We ran r2SCAN+rVV10 on C12H12CoN10O2 (P21/c, No. 14) and found that its average volume per atom is 9.6 Å³ per atom. We ran r2SCAN+rVV10 on PuH2Cl8 (P-1, No. 2) and found that its average volume per atom is 24.8 Å³ per atom. When ScMn3Si2 (P6/mmm, No. 191) is calculated with r2SCAN, the average volume per atom is 14.7 Å³ per atom. When MgMn5Rh6 (Immm, No. 71) is calculated with r2SCAN, the average volume per atom is 14.1 Å³ per atom. We ran r2SCAN on Y4AgS2 (Cmcm, No. 63) and found that its average volume per atom is 24.4 Å³ per atom. We ran r2SCAN on FeNi2InN (P4/mmm, No. 123) and found that its average volume per atom is 11.5 Å³ per atom. We ran r2SCAN on Ti2RhGa2 (P4/mbm, No. 127) and found that its average volume per atom is 15.4 Å³ per atom. We ran r2SCAN on La6N3SeS2 (C2/m, No. 12) and found that its average volume per atom is 22.3 Å³ per atom. We ran r2SCAN+U on Na3Ni2ScO6 (C2/m, No. 12) and found that its average volume per atom is 10.4 Å³ per atom. We ran r2SCAN on Nb3Mn8Zn (Cm, No. 8) and found that its average volume per atom is 14.4 Å³ per atom. When TlAg2AsSe4 (I222) is calculated with r2SCAN+rVV10, the average volume per atom is 25.8 Å³ per atom. We ran r2SCAN on Au3InGaSb (P21/m, No. 11) and found that its average volume per atom is 20.6 Å³ per atom. We ran r2SCAN+rVV10 on RbNbSe3 (Cmc21) and found that its average volume per atom is 28.3 Å³ per atom. We ran r2SCAN on La3MgCo8 (R3m, No. 160) and found that its average volume per atom is 16.2 Å³ per atom. We ran r2SCAN on Y2Co7 (R-3m, No. 166) and found that its average volume per atom is 14.4 Å³ per atom. We ran r2SCAN on Ni4Al (Imma, No. 74) and found that its average volume per atom is 11.0 Å³ per atom. We ran r2SCAN+U+rVV10 on TlV2Br6 (C2/m, No. 12) and found that its average volume per atom is 30.4 Å³ per atom. When BaNi2Sn (Pmmn) is calculated with r2SCAN, the average volume per atom is 23.2 Å³ per atom. We ran r2SCAN+U+rVV10 on TlBaMnBr5 (C2/c, No. 15) and found that its average volume per atom is 38.4 Å³ per atom. In experiments on C7H9NO4S (P-1), the volume is 9.14 Å³/atom (295 K, diffraction). When C7H9NO4S (P-1, No. 2) is calculated with r2SCAN+rVV10, the average volume per atom is 8.7 Å³ per atom. As measured, LiO2 (Fm-3m) has a volume of 8.59 Å³/atom (diffraction). When LiO2 (Pbca, No. 61) is calculated with r2SCAN, the average volume per atom is 9.4 Å³ per atom. When Y2Pd2In (Immm) is calculated with r2SCAN, the average volume per atom is 22.1 Å³ per atom. We ran r2SCAN on BaY4In5 (P4/mmm) and found that its average volume per atom is 28.6 Å³ per atom. When Cs2CdNiF6 (Fm-3m) is calculated with r2SCAN+U, the average volume per atom is 16.1 Å³ per atom.